First-principles data

SbTaCl<sub>8</sub> (space group Cmmm) (external pressure of 2 GPa) was studied in GLLB-SC, where its calculated bandgap energy equals 1.89 eV. Nb<sub>2</sub>Se<sub>5</sub> (space group Pbam) was studied in PBEsol, where its volume per atom equals 28.2 Å³/atom. Ge5Si (space group P3m1) was studied in SevenNet-l3i5 (machine-learned potential), where its volume per atom equals 23.1 Å³/atom. Within PBE, CoNiGeSi (space group P2<sub>1</sub>) (uniaxially strained by +3.6% along [010], zero transverse strain) is found to have a DOS within ~0.2 eV of E<sub>F</sub> of 0.507 states/eV per atom, an E(ε) − E(0) of 9.951 meV atom⁻¹ and an axial stress under uniaxial loading (tensile positive) of 6.823 GPa. Within LDA, a sheet of InI is found to have a direction-averaged hole mass m<sub>h</sub> (harmonic mean) of 0.237 m_e and an average in-plane Young's modulus of the sheet of 16.01 N/m. ordered ScIn<sub>0.5</sub>Ga<sub>0.5</sub>O<sub>3</sub> (space group P-3m1) (+1.5% axial strain in the [0001] direction) was studied in r²SCANh, where its calculated bandgap energy equals 3.34 eV. ordered Si<sub>0.5</sub>Ge<sub>0.5</sub> (space group P-6m2) (+0.8% biaxial strain parallel to (10-10)) was studied in Tersoff (force field), where its E(ε) − E(0) equals 1.538 meV atom⁻¹ and its mean in-plane normal stress in the tension-positive convention equals 1.431 GPa. Ti (space group Im-3m) was studied in PBE (remark: doubtful), where its volume per atom equals 17.3 Å³/atom. In the lab, it shows a volume of 17.68 Å³/atom (298 K, diffraction).